Crystal, Space group, System, Method, Remark, Result, measured
Mn5SeTe4, I-4m2, -, TM, not the ground state; doubtful: it includes the strain energy of another functional's geometry, formation energy -0.04 eV atom⁻¹, -
CN₆O, #62, -, PET-MAD-S 1.6+D3(BJ) (machine-learned potential), -, mean atomic volume 13.3 Å³/atom, "volume = 13.58 Å³/atom (150 K, diffraction)"
La₅BaS₈, #82, -, HSE06 hybrid DFT, -, min. optical phonon freq. at Γ (imag. as negative) 32.74 cm-1, -
D022 vanadium trialuminide, -, -, PET-OMAD-S (machine-learned potential), -, mean atomic volume 14.4 Å³/atom, -
ZnSnAsP, I212121, +1.2% uniaxial strain along [100], HSE06 hybrid DFT, -, calculated minimum direct band gap 1.129 eV; hole conductivity effective mass (directional harmonic mean) 0.170 mₑ; strain energy per atom 0.677 meV/atom; stress along the uniaxial loading direction (positive for tension) 0.830 GPa, -
NaNbO3, P4mm, +5.4% shear strain between [001] and [110], r2SCAN meta-GGA, -, electron band mass 0.52 mₑ, -
CdPd₇, #225, -, RPA@r2SCAN, -, formation energy -0.21 eV atom⁻¹, -
C10H4Br2N4S4, P21/c, at 3 GPa, rVV10, -, min. optical phonon freq. at Γ (imag. as negative) 37.90 cm-1, -
Zn4N2Se, Cmcm, -, GGA-PBEsol, -, mean atomic volume 12.8 Å³/atom, -
CuNi₂Ir₃, #156, -, vdW-DF, doubtful: it includes the strain energy of another functional's geometry, formation energy 0.11 eV atom⁻¹, -
BaLi₂SiSe₄, #121, -, MACE-MPA-0 (machine-learned potential), -, mean atomic volume 25.5 Å³/atom, -
SiH4, I-43m, -, DFT-LDA, -, mean atomic volume 10.6 Å³/atom, -
SnSi6C3Ge4, Cm, -, r2SCAN meta-GGA, doubtful: it includes the strain energy of another functional's geometry, formation energy 0.23 eV atom⁻¹, -
Al₃CoTa₄, #8, -, r2SCAN meta-GGA, -, magnetic moment 0.28 Bohr magnetons per atom, -
MnMgRb₂F₆, #123, +1.5% isotropic strain within the (001) plane, HSE06+BSE, not the ground state, E_b (lowest direct exciton) 2.042 eV; BSE refractive index at 589 nm 1.468, -
Cr3Ge, Pm-3n, -1.5% biaxial strain in the (111) plane, GGA-PBEsol, -, mean atomic volume 11.4 Å³/atom, -
Mn₃VNb₂, #194, 120° magnetically ordered state, rVV10, doubtful, mean atomic volume 13.9 Å³/atom, -
1T-zirconium disulfide, -, -, r2SCAN+D3(BJ), -, bulk modulus B 38 GPa, "bulk modulus = 32.7 GPa (powder, synchrotron XRD without pressure medium)"
ThCs₂Br₆, #225, using the Cs₂ThI₆ cell parameters, HSE06 hybrid DFT, -, calculated minimum direct band gap 5.448 eV, -
AlGa₆Li, #123, external pressure of 10 GPa, HSE06 hybrid DFT, -, mean density of states in a window of roughly ±0.2 eV centred on E_F 0.344 states/eV per atom, -
MoNb₃C₂N₂, #156, -, r2SCAN meta-GGA, -, mean atomic volume 10.7 Å³/atom, -
Ni3In, Pm-3m, +1.8% shear strain between [110] and [001], HISS, -, calculated bandgap 0.00 eV, "unstrained Ni3In (P63/mmc): band gap = 0 eV (a metal, no gap)"
scheelite yttrium niobate, -, -, r2SCAN-L, -, electron band mass 2.36 mₑ, -
InFeLa₃, #221, -, GGA-PBEsol, -, formation energy -0.23 eV atom⁻¹, -